| compound | symmetry | case | functional | remark | result | expt. |
|---|---|---|---|---|---|---|
| TiSiO4 (titanium orthosilicate) | F-43m | - | PET-MAD-S 1.6 (machine-learned potential) | - | B0 111 GPa | - |
| cubic perovskite SrCoO3 | Pm-3m | - | GGA-PBEsol | - | atomic volume 10.8 Å³ per atom | volume 11.23 Å³/atom (diffraction) |
| CoPt3GeSi3 | Pm | biaxially strained by +2% in the (010) plane, cell otherwise fixed | r²SCAN+rVV10 | - | density of states within about 0.2 eV of the Fermi energy 0.285 states/eV per atom; energy difference ΔE with respect to the unstrained lattice 14.90 meV atom⁻¹; mean in-plane stress σ∥ (positive = tensile) 7.957 GPa | - |
| ordered Mo0.5W0.5Te2 | - | 2D sheet, ε_biax = +1.5% in plane | PET-MAD-S 1.6 (machine-learned potential) | - | energy difference ΔE with respect to the unstrained lattice 5.208 meV atom⁻¹; average in-plane stress (tensile positive) 1.507 N/m | - |
| 15R-ZnS | R3m | - | GGA-PBE | - | atomic volume 20.0 Å³ per atom | volume 19.85 Å³/atom (15-layer polytype, diffraction) |
| ordered SnZr0.5Ti0.5O3 | Pmm2 | - | GGA-PBE | - | lattice parameter a 3.955 Å; cell parameter along the b axis 7.841 Å; unit-cell edge length c 4.661 Å; ρ 5.428 g/cm3; average distance from each atom to its closest neighbor 2.004 Å; minimum distance from Ti to its nearest neighbors 1.717 Å | - |
| HfZr2GeO8 | Pmm2 | - | GGA-PBE | doubtful: it includes the strain energy of another functional's geometry | E_form -2.82 eV atom⁻¹ | - |
| ordered Zr0.25Ti0.75O2 | P2/m | - | r²SCAN | - | lattice parameter a 4.653 Å; cell parameter along the b axis 3.041 Å; unit-cell edge length c 9.328 Å; ρ 4.564 g/cm3; average distance from each atom to its closest neighbor 1.972 Å; β angle of the conventional unit cell 90.21 deg | - |
| Zn2SSe | P-4m2 | +2.25% biaxial strain in the (001) plane | HSE06@PBE | - | computed electronic band gap 2.56 eV | - |
| Sr3AsSb | Pm-3m | at 1.5 GPa | BLYP | doubtful: the gap is so narrow that the bands may be inverted | orientationally averaged effective hole mass (harmonic average) 0.074 m0 | - |
| wurtzite BP | P63mc | - | PET-MAD-S 1.6 (machine-learned potential) | - | G_Hill 158.3 GPa; Young's modulus (Voigt–Reuss–Hill average) 361.5 GPa; C11 400.9 GPa; C12 72.98 GPa; C13 30.89 GPa; C33 444.1 GPa | BP (F-43m): shear modulus 136 GPa, Young's modulus 324 GPa |
| Pb5S4Se | R-3m | -0.8% uniaxial strain along [1-100] | GGA-PBE | - | unit-cell edge length c 52.55 Å; ρ 7.486 g/cm3; average distance from each atom to its closest neighbor 3.008 Å; minimum distance from Se to its nearest neighbors 3.082 Å; maximum first-shell bond length around selenium 3.085 Å; mean ε_trans 0.247 % | - |